The (010) facet of PtAg [Pmmn] (7.1-Å-thick slab) was studied in HSEsol+SOC, where its mean density of states in a window of roughly ±0.2 eV centred on EF equals 0.447 states/eV per atom.
TiNb₂C₂ [C2/c] was studied in SG4, where its mean density of states in a window of roughly ±0.2 eV centred on EF equals 0.602 states/eV per atom.
Within PBEsol, ErCuAl [P6̄2m] is found to have a mean density of states in a window of roughly ±0.2 eV centred on EF of 2.477 states/eV per atom, a spin polarisation in the vicinity of the Fermi level of -76.49 % and a largest local spin magnetic moment μ_spin of 2.563 μ_B. Experiment gives ErCuAl (P-62m) an ordered moment of 6.7 μB (for Er, neutron diffraction).
The (110) surface of In3Te [P4/mmm] (13.9 Å film) was studied in HSE03, where its mean density of states in a window of roughly ±0.2 eV centred on EF equals 0.328 states/eV per atom.
Within HISS, the (100) surface of NbWMo4 [Cmm2] (9.5 Å film) is found to have a mean density of states in a window of roughly ±0.2 eV centred on EF of 0.597 states/eV per atom.
Within HISS, the (100) facet of Ag₂In₃ [C2/m] (9.0-Å-thick slab) (remark: doubtful) is found to have a mean density of states in a window of roughly ±0.2 eV centred on EF of 0.325 states/eV per atom.
Within optB88-vdW, a thin film exposing the (100) face of BaNi₂Si (thickness ≈ 10 Å) is found to have a mean density of states in a window of roughly ±0.2 eV centred on EF of 0.583 states/eV per atom.
Within PBEsol, the (100) surface of Ti3Sn [I4/mmm] (4.0 Å film) is found to have a mean density of states in a window of roughly ±0.2 eV centred on EF of 1.279 states/eV per atom.